{"formula": "BN", "sg": "P-6m2", "xc": "HSE06 hybrid DFT", "computed minimum direct band gap [eV]": 5.861, "measured": "BN (hexagonal (h-BN), P63/mmc): smallest direct gap = 6.45 eV (film, doped, 300 K, photocurrent excitation spectroscopy)"}
{"formula": "SiO2", "sg": "P21/c", "xc": "DFT-LDA", "computed minimum direct band gap [eV]": 5.492, "measured": "SiO2 (P42/mnm): optical gap = 8.75 eV (single crystal, 290 K, optical absorption threshold)"}